Simulation summary

| formula | symmetry | theory | E_f [eV atom⁻¹] | measured |
|---|---|---|---|---|
| SrIr3B2 | P6/mmm, hexagonal | r2SCAN | -0.58 | - |
| NaNb3B8 | P6/mmm, hexagonal | r2SCAN | -0.56 | - |
| Al2(CN2)I4 | C2/m, monoclinic | r²SCAN+D4 | -0.65 | - |
| Pb2MgTeO6 | R-3 | HSE06 | -1.42 | - |
| ZrHCl2 | Cmcm, orthorhombic | r²SCAN+rVV10 | -1.35 | - |
| PdBi2 | I4/mmm, tetragonal | r2SCAN | -0.15 | - |
| Cs2SeI4 | I4/mmm, tetragonal | r²SCAN+rVV10 | -0.96 | - |
| LaB2N3 | P-62m, hexagonal | r2SCAN | -1.49 | - |
| ZnCN2 | R3m | r2SCAN | -0.09 | - |
| Hf3B2N2 | R-3m, rhombohedral | r2SCAN | -1.53 | - |
| BaSrBiTaO6 | P2_1, monoclinic | r2SCAN | -2.77 | - |
| CsGa2H7 | R-3, rhombohedral | r²SCAN+rVV10 | -0.10 | - |
| Rb2CrO4 | Pnma, orthorhombic | r²SCAN+rVV10 | -2.19 | formation enthalpy -1411 kJ/mol, or -2.089 eV/atom (orthorhombic, 298 K) |
| DyTl | Pm-3m, cubic | r2SCAN | -0.45 | - |
| ZnBe(CN2)2 | C222, orthorhombic | rev-vdW-DF2 | -0.33 | - |
| BiSeI | Pnma, orthorhombic | r²SCAN+rVV10 | -0.48 | formation enthalpy -102.7 kJ/mol (powder, 298 K, EMF of concentration cells) |
| Y2Ag2Au | I4/mmm, tetragonal | r2SCAN | -0.54 | - |
| LiTlRe2O8 | P-3, trigonal | r²SCAN+rVV10 | -1.81 | - |
| TlLuF6 | R-3, rhombohedral | r2SCAN | -3.13 | - |
| CaPbF6 | R-3, rhombohedral | r²SCAN+rVV10 | -2.93 | - |
| HfRh2Be | Fm-3m | r2SCAN | -0.81 | - |
| Si3(BO3)N3 | P63/m | r2SCAN | -1.96 | - |
| GaSn2Br5 | P-1, triclinic | r2SCAN | -0.75 | - |
| GdNiB4 | Cmmm | r2SCAN | -0.52 | - |